According to EAM (force field), CuPt2Co (space group I-4m2, #119) has a compression modulus of 220 GPa.
At the SevenNet-l3i5 (machine-learned potential) level, YBaAs (space group I4/mmm, #139) shows a compression modulus of 50 GPa.
According to DFT (LDA), Zr3HfS8 (space group C222, #21) has a compression modulus of 62 GPa.
At the rVV10 level, SbTe (space group P-3m1, #164) shows a compression modulus of 37 GPa.
According to DFT (r2SCAN), Mg3Sb (space group Pm-3m, #221) has a compression modulus of 47 GPa.
At the Stillinger-Weber (force field) level, CdHgSeTe (space group R3m, #160) shows a compression modulus of 47 GPa.
At the DFT-PBEsol level, SnPbO2S (space group P4/mmm, #123) shows a compression modulus of 101 GPa.
According to DFT-PBEsol, monoclinic HfO2 (space group P21/c) has a compression modulus of 196 GPa. Experimentally, it has a bulk modulus of 195 GPa (X-ray diffraction under pressure).
At the DFT (r2SCAN) level, B1 magnesium selenide shows a compression modulus of 67 GPa. Experimentally, it has a bulk modulus of 62.8 GPa (powder, energy-dispersive X-ray diffraction under pressure).
At the DFT (LDA) level, GeSi3 (space group P3m1, #156) shows a compression modulus of 91 GPa.
At the SevenNet-0+D3(BJ) (machine-learned potential) level, GaSc5N6 (space group C2/m, #12) shows a compression modulus of 220 GPa.
At the DFT (LDA) level, PbCNi3 (space group Pm-3m) (on the lattice of MgCNi3) shows a compression modulus of 316 GPa.
According to MACE-MPA-0 (machine-learned potential), B2 GaNi has a compression modulus of 154 GPa.
At the DFT-PBEsol level, strontium orthotellurate (space group R-3, #148) shows a compression modulus of 102 GPa.
According to optB88-vdW, InBPSb (space group R3m, #160) has a compression modulus of 68 GPa.
At the DFT (r2SCAN) level, B2 cobalt aluminide (constrained to the CoFe lattice) shows a compression modulus of 181 GPa. Measurements on unstrained CoAl (Pm-3m) find a bulk modulus of 162 GPa.
According to WC, carbon (space group Fd-3m, #227) has a compression modulus of 435 GPa. In experiments on C (Fd-3m), the bulk modulus is 442 GPa (diamond, ultrasonic measurement).
At the PET-OMAD-S (machine-learned potential) level, In3P2As (space group P3m1, #156) shows a compression modulus of 61 GPa.
At the DFT-PBEsol level, cupric oxide (space group P6_3mc, #186) shows a compression modulus of 151 GPa.
At the DFT (r2SCAN) level, GaIn3As4 (space group P3m1, #156) shows a compression modulus of 57 GPa.
At the PBE+D3(BJ) level, BiPSeTe2 (space group R3m, #160) shows a compression modulus of 43 GPa.
At the DFT-PBEsol level, HfMo2Cr (space group P2/m) shows a compression modulus of 216 GPa.
According to PET-OMAD-S (machine-learned potential), PbHfSr2O6 (space group Fm-3m, #225) (at 5 GPa) has a compression modulus of 167 GPa.
At the WC level, niobium iron antimonide half-Heusler shows a compression modulus of 182 GPa.
At the DFT (r2SCAN) level, Ga4P2AsSb (space group Pm, #6) shows a compression modulus of 72 GPa.
At the SevenNet-0 (machine-learned potential) level, Ge5HfN8 (space group F-43m, #216) shows a compression modulus of 227 GPa.
According to PET-OMAD-S (machine-learned potential), Ga4BAs5 (space group R3m, #160) has a compression modulus of 73 GPa.
At the GFN1-xTB (tight binding) level, Ga5PAs4 (space group R3m, #160) shows a compression modulus of 59 GPa.
According to SevenNet-0 (machine-learned potential), tellurium (space group Pm-3m, #221) has a compression modulus of 49 GPa. In experiments on Te (P3121), the bulk modulus is 23 GPa (measurement temperature between 1 and 300 K).
At the MACE-MPA-0 (machine-learned potential) level, Al6GaP7 (space group R3m, #160) shows a compression modulus of 93 GPa.
According to MACE-MPA-0 (machine-learned potential), MgSnSi2O7 (space group C2) has a compression modulus of 150 GPa.
At the DFT-PBEsol level, fcc palladium shows a compression modulus of 205 GPa. In the lab, it shows a bulk modulus of 193 GPa (fcc, 298 K, from elastic constants).